When BiTeF in P3m1 is calculated with SevenNet-l3i5+D3(BJ) (machine-learned potential), the Voigt–Reuss–Hill shear modulus is 14.03 GPa, the Hill Young's modulus EH is 37.44 GPa, the C11 is 91.30 GPa, the C12 is 48.65 GPa, the C13 is 32.36 GPa and the C33 is 27.54 GPa.
We ran MS0 on GaIr in R-3m and found that its V/N is 14 Å³/atom. When GaIr (Pm-3m) is measured, the volume is 13.55 Å³/atom (diffraction).
We ran DFT-PBEsol on beta-MgMoO4 in C2/m (+3% uniaxial strain along [100]) (remark: doubtful) and found that its harmonic mean of the directional hole effective masses is 5.859 m_e.
When NaLi3Nb4O12 in Im-3m is calculated with DFT-PBEsol, the calculated band gap Eg is 1.7 eV.
We ran hybrid DFT (HSE06) on W2Ta5 in R-3m and found that its V/N is 17 Å³/atom.
When Li4H16PN3C4O12 in P1 is calculated with rVV10 (remark: doubtful: it relaxed to a cell whose proportions differ from the given one's by over 8%), the V/N is 9 Å³/atom.
We ran r2SCAN0 on ordered LiBr0.5I0.5 in P4/mmm and found that its calculated band gap Eg is 6.7 eV.
We ran hybrid DFT (HSE06) on Bi2NiCoZr2 in P-4m2 and found that its DOS within ~0.2 eV of EF is 0.318 states/eV per atom.
We ran DFT (r2SCAN) on Ir2PtCu in P4/mmm and found that its calculated band gap Eg is 0.0 eV.
We ran DFT-PBEsol on Pt7Nb in Fm-3m and found that its DOS within ~0.2 eV of EF is 0.933 states/eV per atom.
We ran SOGGA11 on B7As3Sb4 in R3 (remark: doubtful: it includes the strain energy of another functional's geometry) and found that its formation energy from the elements is 0.2 eV/atom.
When WLu6O12 in R-3 is calculated with HSE12, the calculated band gap Eg is 4.9 eV.
We ran DFT-PBEsol on BaSeF6 in C2 (at the lattice parameters of BaSF6) and found that its onset energy of strong light absorption (abs. coeff. 10/μm) is 4.689 eV, its reflectance R at λ = 589 nm is 7.738 %, its optical constant n at 589 nm is 1.771, its Im(ñ) at 589 nm is 0.000, its optical constant n at 193 nm is 1.594 and its Im(ñ) at 193 nm is 0.520.
We ran optB88-vdW on SnZnGePAs in P1 (+2% (001) biaxial strain) and found that its calculated band gap Eg is 0.0 eV.
We ran BEEF-vdW on KNiAu3C6N6 in P312 and found that its calculated band gap Eg is 1.8 eV.
We ran LDA (VWN) on In4IrSc5 in P4/mmm (+1% (001) biaxial strain) and found that its DOS within ~0.2 eV of EF is 0.811 states/eV per atom.